Simulation summary

Te₇SCl₂ (Cm, monoclinic), start: r²SCAN / G₀W₀@r²SCAN / lowest direct r2SCAN+G0W0 bandgap: 1.82 eV / G₀W₀/r²SCAN gap difference Eg(direct) − Eg(fundamental): 0.31 eV
double perovskite Cs₂NaScCl₆ / G₀W₀@r²SCAN / lowest direct r2SCAN+G0W0 bandgap: 7.42 eV / G₀W₀/r²SCAN gap difference Eg(direct) − Eg(fundamental): 0.00 eV
AgNbCl₆ (R3̄, rhombohedral), start: r²SCAN / G₀W₀@r²SCAN / lowest direct r2SCAN+G0W0 bandgap: 2.62 eV / G₀W₀/r²SCAN gap difference Eg(direct) − Eg(fundamental): 0.00 eV
Y₂WMoN₆ (Pc, monoclinic), start: r²SCAN / G₀W₀@r²SCAN / lowest direct r2SCAN+G0W0 bandgap: 2.11 eV / G₀W₀/r²SCAN gap difference Eg(direct) − Eg(fundamental): 0.08 eV
K₂Se₃ (Cmc2₁, orthorhombic) / G₀W₀@r²SCAN / lowest direct r2SCAN+G0W0 bandgap: 2.08 eV / G₀W₀/r²SCAN gap difference Eg(direct) − Eg(fundamental): 0.09 eV
yellow TlI, start: r²SCAN / G₀W₀@r²SCAN / lowest direct r2SCAN+G0W0 bandgap: 3.27 eV / G₀W₀/r²SCAN gap difference Eg(direct) − Eg(fundamental): 0.00 eV [measured: band gap 2.8 eV]
GeS (R3m, rhombohedral), start: r²SCAN / G₀W₀@r²SCAN / lowest direct r2SCAN+G0W0 bandgap: 0.75 eV / G₀W₀/r²SCAN gap difference Eg(direct) − Eg(fundamental): 0.13 eV [measured: GeS (Pnma): smallest direct gap 1.6 eV (single crystal, room-temperature absorption)]
Tl₄Ba₃O₅ (R3m, rhombohedral), start: r²SCAN / G₀W₀@r²SCAN / lowest direct r2SCAN+G0W0 bandgap: 2.60 eV / G₀W₀/r²SCAN gap difference Eg(direct) − Eg(fundamental): 0.00 eV
α-GeSe (Pnma) / G₀W₀@r²SCAN / lowest direct r2SCAN+G0W0 bandgap: 1.53 eV / G₀W₀/r²SCAN gap difference Eg(direct) − Eg(fundamental): 0.00 eV [measured: smallest direct gap 1.15 eV (single crystal, room-temperature absorption)]
LiClO₄·H₂O (P1, triclinic) / G₀W₀@r²SCAN / lowest direct r2SCAN+G0W0 bandgap: 10.25 eV / G₀W₀/r²SCAN gap difference Eg(direct) − Eg(fundamental): 0.05 eV
CaSO4 (P6222) / G₀W₀@r²SCAN / lowest direct r2SCAN+G0W0 bandgap: 9.39 eV / G₀W₀/r²SCAN gap difference Eg(direct) − Eg(fundamental): 0.00 eV
CsNbCl₆ (F4̄3m, cubic), start: r²SCAN / G₀W₀@r²SCAN / lowest direct r2SCAN+G0W0 bandgap: 4.60 eV / G₀W₀/r²SCAN gap difference Eg(direct) − Eg(fundamental): 0.01 eV
BPS₃ (P2₁2₁2₁, orthorhombic), start: r²SCAN / G₀W₀@r²SCAN / lowest direct r2SCAN+G0W0 bandgap: 4.11 eV / G₀W₀/r²SCAN gap difference Eg(direct) − Eg(fundamental): 0.08 eV
wolframite-type InNbO₄ / G₀W₀@r²SCAN / lowest direct r2SCAN+G0W0 bandgap: 5.17 eV / G₀W₀/r²SCAN gap difference Eg(direct) − Eg(fundamental): 0.11 eV
ZnBe₃ReN₅ (Cc, monoclinic) / G₀W₀@r²SCAN / lowest direct r2SCAN+G0W0 bandgap: 2.86 eV / G₀W₀/r²SCAN gap difference Eg(direct) − Eg(fundamental): 0.07 eV
LuOCl (P6₃mc, hexagonal) / G₀W₀@r²SCAN / lowest direct r2SCAN+G0W0 bandgap: 7.21 eV / G₀W₀/r²SCAN gap difference Eg(direct) − Eg(fundamental): 0.22 eV